Calculated properties

W₄SiGe₇ (No. 44) was studied in HSE06, where its calculated band-gap energy equals 0.0 eV.

Within r2SCAN, AlNbO₄ (No. 119) (+2% biaxial strain in (001), no Poisson relaxation) is found to have a calculated band-gap energy of 2.2 eV.

YAsO₄ (No. 88) (cell parameters taken from ScAsO₄) was studied in evGW@r2SCAN, where its calculated band-gap energy equals 8.6 eV.

GeSi₇ (No. 156) was studied in HSE06, where its calculated band-gap energy equals 1.0 eV.

SrZnCdF₆ (No. 149) was studied in r2SCAN+D4, where its calculated band-gap energy equals 4.9 eV.

Within B3PW91, AlRhF₆ (No. 148) (+3% strain applied along the [11̄00] axis) is found to have a calculated band-gap energy of 4.5 eV.

Within PBEsol, ScGaN₂ (No. 10) ((100) in-plane biaxial strain of +2.4%) is found to have a calculated band-gap energy of 1.1 eV.

Within HSE12s, SnSeS (I212121) is found to have a calculated band-gap energy of 2.6 eV. In experiments on SnSeS (alloy, P-3m1), the band gap is 1.59 eV (nanostructure, diffuse reflectance).

Within HSE06, Hf₂WIn (No. 123) is found to have a calculated band-gap energy of 0.0 eV.

W4VRu (P4/mmm) was studied in HSE12s, where its calculated band-gap energy equals 0.0 eV.

RbLi₂BiCl₆ (No. 148) was studied in HSE06, where its calculated band-gap energy equals 4.8 eV.

Mg₃BN₃ (No. 123) (+2% biaxial strain in (001), no Poisson relaxation) was studied in TPSSh, where its calculated band-gap energy equals 0.8 eV.

Mg4ZnCdAs4 (Cm) was studied in PBEsol0, where its calculated band-gap energy equals 1.4 eV.

Within SCAN, Sr₃PtO₄ (No. 139) (cell parameters taken from Ba₃PtO₄) is found to have a calculated band-gap energy of 2.2 eV.

Within PBEsol, Al₄N₂PSb (No. 8) is found to have a calculated band-gap energy of 0.0 eV.

HfSn₂S₄Se₂ (No. 164) was studied in HSE06+D3(BJ), where its calculated band-gap energy equals 1.5 eV.

Within HSE06, TiRh₇ (No. 225) ((001) in-plane biaxial strain of +3%) is found to have a calculated band-gap energy of 0.0 eV.

CaZn₂GaSi (No. 119) was studied in PBEsol, where its calculated band-gap energy equals 0.0 eV.

InScB₂P₄ (No. 121) was studied in r2SCAN, where its calculated band-gap energy equals 0.2 eV.

Within rev-vdW-DF2, CaPtN (No. 123) is found to have a calculated band-gap energy of 0.0 eV.

Within HSE12, Cu2Sb-type MnAlGe ((110) in-plane biaxial strain of +2%) is found to have a calculated band-gap energy of 0.0 eV. Experimentally, unstrained MnAlGe (P4/nmm) has a band gap of 0 eV (metallic, no gap).

AgSb (No. 225) was studied in HSE06, where its calculated band-gap energy equals 0.0 eV.

Ta₂NbIrNi₂ (No. 107) was studied in optB88-vdW, where its calculated band-gap energy equals 0.0 eV.

sodalite-type Ca₄Al₆O₁₃ was studied in LDA, where its calculated band-gap energy equals 3.8 eV.

MgBeGe2P4 (I-4) (-2% biaxial strain in the (110) plane) was studied in SCAN0, where its calculated band-gap energy equals 2.5 eV.

Within HSE06, Ba₄Hg₂BiAsSb₂ (No. 6) is found to have a calculated band-gap energy of 0.4 eV.

Within HSE06, GeSiO₄ (No. 65) ((001) in-plane biaxial strain of -2%) is found to have a calculated band-gap energy of 5.6 eV.

Within HSE06, CuAlS2 (P-4m2) (at 6 GPa) is found to have a calculated band-gap energy of 2.9 eV. Experimentally, CuAlS2 (I-42d) at ambient pressure has a band gap of 3.4 eV.

Within SG4, Cu₆Zn₂N (No. 123) is found to have a calculated band-gap energy of 0.0 eV.

Within RS-DDH, Ba₄PbO₅ (No. 79) is found to have a calculated band-gap energy of 3.9 eV.

Cu₂AgZn (No. 123) was studied in BLYP, where its calculated band-gap energy equals 0.0 eV.

Within evGW0@r2SCAN, B₃As₂Sb (No. 156) (-2.25% biaxial strain in (101̄0), no Poisson relaxation) is found to have a calculated band-gap energy of 1.1 eV.